Calculated properties

compound & space group & case & theory & volume [Å3/atom] & lab value \\
\hline
Se1 Te1 Ti1 & P$\bar{3}$m1, no. 164 & - & r²SCAN+rVV10 & 25 & - \\
Ag2 Ni1 O4 Pd1 & P2/m, no. 10 & +1% biaxial strain in the (001) plane & PET-MAD-S 1.6 (machine-learned potential) & 13 & - \\
Ge2 Pb1 Si8 Sn1 & P1, no. 1 & - & hybrid DFT (HSE06) & 23 & - \\
Re1 Ti2 & P$\bar{3}$m1, no. 164 & - & DFT (r2SCAN) & 16 & - \\
ordered Zr$_2$Se$_{0.25}$S$_{0.75}$ & Imm2, no. 44 & - & PET-MAD-S 1.6 (machine-learned potential) & 21 & - \\
As2 Mo1 Nb1 & P3m1, no. 156 & - & PET-OMat-S (machine-learned potential) & 17 & - \\
S1 Te1 W1 & P$\bar{3}$m1, no. 164 & +1.6% biaxial strain in the (0001) plane & PET-MAD-S 1.6+D3(BJ) (machine-learned potential) & 22 & - \\
SbSeI & C2/m & - & DFT-LDA & 31 & SbSeI (Pnma): volume = 31.15 Å³/atom (diffraction) \\
Cr1 Na1 S4 Ti1 & Cm, no. 8 & at 2.5 GPa & MACE-MPA-0 (machine-learned potential) & 20 & - \\
tetragonal SrTiO3 & I4/mcm & - & DFT (PBEsol) & 12 & volume = 11.84 Å³/atom (diffraction) \\
ordered NaIn$_2$I$_{1.5}$Cl$_{1.5}$ & C2, no. 5 & - & DFT (r2SCAN) & 33 & - \\
BePbPAs & I212121 & - & DFT-LDA & 21 & - \\
Se4 Te2 W3 & P$\bar{3}$m1, no. 164 & - & r²SCAN+rVV10 & 22 & - \\
Nb3WO8 & Pm-3m & +0.8% uniaxial strain along [111] & r²SCAN-L & 10 & - \\
A15 V$_3$Ir & Pm$\bar{3}$n, no. 223 & +1.5% uniaxial strain along [001] & DFT (PBEsol) & 13 & unstrained V3Ir (Pm-3n): volume = 13.70 Å³/atom (diffraction) \\
Co3 Mo1 & I4/mmm, no. 139 & - & EAM (force field) & 12 & Co3 Mo1 (P63/mmc): volume = 11.69 Å³/atom (diffraction) \\